{"formula": "zinc-blende CdTe", "case": "(110) facet, 9.2 Å film", "xc": "HSE06@PBE", "electron affinity [eV]": 3.53, "experiment": "CdTe (F-43m): electron affinity = 4.28 eV"}
{"formula": "MnP-type NiGe", "case": "(001) facet, 8.6 Å film", "xc": "DFT (PBE)", "calculated band gap [eV]": 0.00}
{"formula": "cadmoselite (CdSe)", "case": "(10-10) facet, 7.6 Å film", "xc": "PET-OMat-S (machine-learned potential)", "surface energy [J/m2]": 0.23}
{"formula": "GeSn2N4", "sg": "P21/m", "case": "(010) surface, 5.0 Å film", "xc": "RPBE", "work function [eV]": 5.38}
{"formula": "WMoS2Se2", "sg": "Cm", "case": "sheet, 2 layers", "xc": "DFT (LDA)", "remark": "doubtful", "ionization energy [eV]": 5.37}
{"formula": "ScTi2N3", "sg": "Immm, #71", "xc": "DFT (PBE)", "formation energy [eV/atom]": -1.79}
{"formula": "MgHgZnTe3", "sg": "Imm2", "xc": "DFT (PBE)", "remark": "doubtful: it includes the strain energy of another functional's geometry", "formation energy [eV/atom]": -0.49}
{"formula": "SrAlSi", "sg": "P-6m2, #187", "case": "(11-20) facet, 6.4 Å film", "xc": "DFT (r2SCAN)", "remark": "doubtful", "density of states within about 0.2 eV of the Fermi level [states/eV per atom]": 0.361}
{"formula": "PtInAl", "sg": "F-43m, #216", "case": "neutral Al-on-Pt antisite (Al_Pt), 24-atom cell", "xc": "DFT (PBEsol)", "mean outward shift of the defect site's first shell of neighbours [Å]": 0.076, "largest shift of a host atom [Å]": 0.150}
{"formula": "YScAlN3", "sg": "P3m1", "xc": "hybrid DFT (HSE06)", "calculated widest gap near the Fermi level [eV]": 1.370, "calculated gap between filled and empty levels [eV]": 1.370}
{"formula": "MgZn3S3Se", "sg": "Pm, #6", "xc": "DFT (PBEsol)", "remark": "doubtful", "hole mass (harmonic mean over directions) [m_e]": 0.384}
{"formula": "SnGeO4", "sg": "Cmmm, #65", "case": "neutral F interstitial defect (F_i), 24-atom cell", "xc": "AM05", "net spin moment of the cell [μB]": 1, "largest spin moment on one atom [μB]": 0.666}
{"formula": "BN", "sg": "P-6m2, #187", "case": "sheet, 5 layers", "xc": "DFT (PBE)", "electron affinity [eV]": 1.42, "experiment": "BN (cubic, F-43m): electron affinity = -0.3 eV"}
{"formula": "rock-salt HfC", "sg": "Fm-3m, #225", "case": "(001) facet, 11.5 Å film", "xc": "SCAN", "remark": "doubtful: it includes the strain energy of another functional's geometry", "surface energy [J/m2]": 1.88, "experiment": "HfC (phase not stated): mean surface energy = 1.825 J/m² (1773 K, multiphase equilibrium)"}
{"formula": "SnPtSSe3", "sg": "P3m1, #156", "case": "neutral Cu interstitial defect (Cu_i), 24-atom cell", "xc": "PBE+D3(BJ)", "density of states within about 0.4 eV of the Fermi level [states/eV per atom]": 0.240}
{"formula": "Pb4S3O", "case": "sheet", "xc": "DFT (PBE)", "formation energy [eV/atom]": -0.42}
{"formula": "LiAg", "case": "(110) film, about 11 Å thick, with Gd for the outermost Li", "xc": "DFT (PBEsol)", "net magnetic moment [μB/atom]": 1.52}
{"formula": "CsSbF6", "sg": "R-3, #148", "case": "(11-20) facet, 8.2 Å film", "xc": "HSE06@PBE", "electron affinity [eV]": 3.84}
{"formula": "Sr2Pt2Cd", "sg": "Immm, #71", "case": "(100) facet, 6.8 Å film", "xc": "DFT (r2SCAN)", "remark": "doubtful: it includes the strain energy of another functional's geometry", "surface energy [J/m2]": 0.81}
{"formula": "bcc Fe", "sg": "Im-3m", "case": "(110) surface, 9.9 Å film", "xc": "PET-OMat-S (machine-learned potential)", "surface energy [J/m2]": 2.58, "experiment": "Fe (Im-3m): mean surface energy = 2 J/m²"}
{"formula": "GaAlN2", "sg": "Cm, #8", "case": "neutral Ga vacancy (V_Ga) (site 1 of 3), 24-atom cell, from the pure elements", "xc": "DFT (PBEsol)", "formation energy [eV]": 7.62}
{"formula": "Ni2B", "sg": "I4/mcm, #140", "case": "(100) facet, 9.9 Å film", "xc": "DFT (r2SCAN)", "surface energy [J/m2]": 2.97}
{"formula": "WMoO6", "sg": "P4cc", "xc": "DFT (PBEsol)", "lattice constant a [Å]": 5.212, "lattice constant c [Å]": 7.932, "density [g/cm³]": 5.792, "mean distance to the nearest neighbour [Å]": 1.817, "mean distance from Mo to its 5 nearest neighbours [Å]": 1.858}
{"formula": "AgAu", "sg": "P4/mmm, #123", "case": "(101) facet, 11.7 Å film", "xc": "DFT (PBEsol)", "calculated band gap [eV]": 0.00}